DFT results

Calculations on Ge1 Si3 W2 (space group Pm, #6) (+3% uniaxial strain along [001], other dimensions held) with r²SCAN yield a mean nearest-neighbour distance of 2.611 angstrom, a shortest Si–X distance (X in the first shell) of 2.572 angstrom and a longest Si bond length in the first coordination shell of 2.788 angstrom.

Calculations on GdYTe2 (space group P-6m2) (-1.2% biaxial strain in the (11-20) plane) with PBEsol yield a unit-cell edge length a of 4.035 angstrom, a lattice constant c of 7.960 angstrom, a volumetric mass density of 7.332 g/cm3, a mean nearest-neighbour distance of 3.062 angstrom, a shortest Te–X distance (X in the first shell) of 3.055 angstrom and a longest Te bond length in the first coordination shell of 3.091 angstrom.

Calculations on C3 N1 Ta4 (space group Fmm2, #42) (+1.12% shear strain between [100] and [010]) with PBE yield a total density of states (TDOS) at EF of 0.616 states/eV per atom and a shear stress σs of 1.310 GPa.

With PBE, we obtain for CeYCo4Si4 (space group C2/m) a volume per atom of 15 Å3/atom.

With PBEsol, we obtain for cubic antiperovskite Ni3GaN (on the lattice of Mn3GaN) a mean density of states in a window of roughly ±0.2 eV centred on EF of 0.378 states/eV per atom and a highest spin magnetic moment among all atomic sites of 0.000 μ_B.

Calculations on Cd4 Se3 Sn2 Te3 (space group Cm, #8) with PBEsol yield a volumetric mass density of 6.970 g/cm3, a mean nearest-neighbour distance of 2.845 angstrom, a unit-cell edge length a of 7.266 angstrom, a b of 12.57 angstrom, a lattice constant c of 7.224 angstrom and an angle β between the conventional lattice vectors a and c of 109.3 °.

With rev-vdW-DF2, we obtain for Mo2 Re2 S1 Se7 (space group P3m1, #156) a volume per atom of 20 Å3/atom.

With r²SCAN, we obtain for C2 N2 Nb3 Ti1 (space group P3m1, #156) a unit-cell edge length a of 2.997 angstrom, a lattice constant c of 22.59 angstrom, a volumetric mass density of 7.155 g/cm3, a mean nearest-neighbour distance of 2.211 angstrom, a shortest N–X distance (X in the first shell) of 2.214 angstrom and a longest N bond length in the first coordination shell of 2.291 angstrom.

With PBE, we obtain for Na2CaOF2 (space group P4/mmm) (+1% uniaxial strain along [001]) a volume per atom of 17 Å3/atom.

Calculations on O2 Si1 (space group I4/mmm, #139) (+1% biaxial strain in the (001) plane) with MACE-MPA-0 (machine-learned potential) yield a strain energy of 1.804 meV atom⁻¹ and an average of the two in-plane principal stresses (tension taken as positive) of 1.616 GPa.

Calculations on LaScNiO4 (space group I4mm) with PBEsol yield an E_f of -2.5 eV atom⁻¹.

With HSE06@PBE, we obtain for Al1 B1 N2 (space group P-4m2, #115) (-1.5% biaxial strain in the (001) plane, other dimensions held) a theoretical direct band gap of 4.533 eV.

With PBE, we obtain for a sheet of HfZrSiGeTe8 (on the lattice of HfTiSiGeTe8) a theoretical energy gap of 0.6 eV.

Calculations on a two-dimensional crystal of Nb1 Se2 (+2% uniaxial strain along a shortest lattice vector) with WC yield an electron work function of 5.6 eV.

Calculations on C6 Ge1 Sn1 (space group P-42m, #111) with PBE (remark: without LO-TO splitting) yield a highest Γ-point phonon frequency of 965 cm^-1.

Calculations on a two-dimensional crystal of Pt1 Se2 with LDA yield a conduction band minimum below the vacuum level of 4.3 eV.

Calculations on Hg1 O4 Sn2 Zn1 (space group P4mm, #99) with optB88-vdW yield a theoretical direct band gap of 0.455 eV.

With GFN1-xTB (tight binding), we obtain for Nb1 S2 (space group P-3m1, #164) (at 8 GPa) a mean density of states in a window of roughly ±0.2 eV centred on EF of 0.992 states/eV per atom, an average Fermi velocity of 2.502 10⁵ m/s and an enthalpy referenced to the 2H polymorph with trigonal prismatic coordination of -28.69 meV atom⁻¹.

With HSE06, we obtain for a two-dimensional crystal of Hf1 S2 a conduction band minimum below the vacuum level of 4.9 eV.

With PBE, we obtain for Co1 Os1 Sb4 (space group P2/m, #10) (-1% biaxial strain in the (001) plane) (remark: doubtful) a mean density of states in a window of roughly ±0.2 eV centred on EF of 0.161 states/eV per atom.

With AM05, we obtain for Hf (space group Fm-3m) a volume per atom of 22 Å3/atom. Measurements on Hf (P63/mmc) find a volume of 22.35 Å³/atom (diffraction).

With PBE, we obtain for Hf1 Si8 Ti3 W3 Zr1 (space group Pmm2, #25) (+1.2% biaxial strain in the (001) plane) a longest Zr bond length in the first coordination shell of 3.174 angstrom and a strain component in the direction normal to (001) of -1.382 %.

Calculations on Hf1 Nb1 O8 Ti2 (space group Cmm2, #35) with PET-OMat-S (machine-learned potential) yield a K0 of 203 GPa.

With HSE06@PBE, we obtain for Al4As3Sb (space group Cm) a theoretical energy gap of 1.6 eV.